First-principles data

Experiment gives unstrained GeO2 (P42/mnm) a volume of 9.22 Å³/atom (diffraction). Within PET-OMat-S (machine-learned potential), tetragonal germanium dioxide (biaxially strained by +1% in the (001) plane) is found to have a mean atomic volume of 9.9 Å^3/atom.